With LAK, we obtain for Al2 Ba1 Hf1 O6 (space group P4/mmm) a calculated minimum direct energy gap of 3.055 eV.
With PET-OMat-S (machine-learned potential), we obtain for Ni2In-type SrF2 (space group P63/mmc) an average volume per atom of 14.8 Å3/atom. When SrF2 (Fm-3m) is measured, the volume is 15.54 Å³/atom (diffraction).
With r²SCAN+D3(BJ), we obtain for C4H5BrN2O (space group P-1) an a-axis lattice constant of 6.233 angstrom, a unit-cell parameter b of 7.052 angstrom, a mass per unit volume of 2.078 g/cm^3, an average nearest-neighbor distance ⟨dNN⟩ of 1.227 angstrom, a shortest center-to-vertex distance in the H coordination polyhedron of 1.008 angstrom and a longest H–neighbour distance in the first coordination sphere of 1.093 angstrom.
Calculations on MnGeO2 (space group Cmc21) with MS0 yield a maximum site-projected spin moment of 4.401 μB.
Calculations on Ti2Cu3 (space group I4/mmm) with LDA yield a DOS near EF (about ±0.2 eV) of 1.094 states/eV per atom and a maximum site-projected spin moment of 0.000 μB.
Calculations on Al1 Ga5 N7 Y1 (space group R3m) (at the lattice parameters of YSc5AlN7) with PBEsol yield a calculated E_gap of 0.32 eV.
With HSE06, we obtain for TiTaNiGe5 (space group P4/mmm) a heat of formation of 0.03 eV/atom.
Calculations on La3Cu (space group Imm2) with PBEsol yield an average volume per atom of 28.3 Å3/atom.